| compound | space group | system | functional | remark | result | measured |
|---|---|---|---|---|---|---|
| cubic SnSr$_3$Se$_4$ | Pm$\bar{3}$m, cubic | - | DFT (LDA) | - | B$_0$ 51 GPa | - |
| orthorhombic W$_2$Sc$_3$Se | Immm, orthorhombic | - | DFT-r2SCAN | - | V/N 20 Å^3/atom | - |
| tetragonal cadmium gallate | P$\bar{4}$2m, tetragonal | - | r2SCAN+D4 | - | CBM effective mass 0.27 m₀ | - |
| monoclinic Cd$_3$MgS$_3$Se | Cm, monoclinic | - | r2SCAN+D3(BJ) | - | direction-averaged optical dielectric constant 5.113; zero-frequency electronic refractive index (directional average) 2.261 | - |
| hexagonal SrLiP | P$\bar{6}$m2, hexagonal | (11$\bar{2}$0) plane strained biaxially by +2.4% | CHGNet 0.3.0 (machine-learned potential) | without LO-TO splitting | ω$_{max}$(Γ) 372 1/cm | - |
| monoclinic calcium metavanadate | C2/m, monoclinic | (001) plane strained biaxially by -1.5% | DFT-r2SCAN | - | static dielectric constant ε$_0$ 10 | unstrained CaV2O6 (C2/m): static permittivity = 10.2 (powder, microwave dielectric measurement) |
| B-type scandium(III) oxide | C2/m, monoclinic | under uniaxial strain of +0.75% in the [001] direction | r2SCAN+rVV10 | - | E$_{strained}$ − E$_{unstrained}$ 0.610 meV per atom; uniaxial stress σ (positive in tension) 2.376 GPa | - |
| rhombohedral aluminium oxide | R$\bar{3}$, rhombohedral | - | DFT-PBEsol | without LO-TO splitting | ω$_{max}$(Γ) 728 1/cm | Al2O3 (corundum, R-3c): highest zone-centre phonon = 751 cm⁻¹ (ceramic, Raman backscattering) |
| TiFe2Co2Au | Imm2 | +1% biaxial strain in the (001) plane | EAM (force field) | - | E$_{strained}$ − E$_{unstrained}$ 2.011 meV per atom; mean in-plane normal stress in the tension-positive convention 2.345 GPa | - |
| cubic CdMg$_3$Te$_4$ | P$\bar{4}$3m, cubic | at p = 1 GPa | DFT-r2SCAN | - | min. optical phonon freq. at Γ (imag. as negative) 42.66 1/cm; κ$_l$,avg (300 K) 6.851 W/m-K; isotopically pure lattice thermal conductivity κ$_{pure}$ at room temperature, averaged over x, y and z 7.034 W/m-K | - |
| orthorhombic Mo$_4$CoNb | Cmm2, orthorhombic | in the NbWMo$_4$ lattice | DFT-HSE06 | - | theoretical energy gap 0.0 eV | - |
| Zr3PtPd2Al3 | P-62m | - | DFT-PBEsol | - | elastic modulus C$_{33}$ 170.7 GPa; elastic modulus C$_{44}$ 75.61 GPa; VRH Poisson's ratio 0.378; longitudinal sound velocity v$_l$ (polycrystalline) 5.049 km/s; aggregate shear-wave velocity V$_S$ 2.239 km/s; Debye temperature Θ$_D$ from the average sound velocity 290.2 K | - |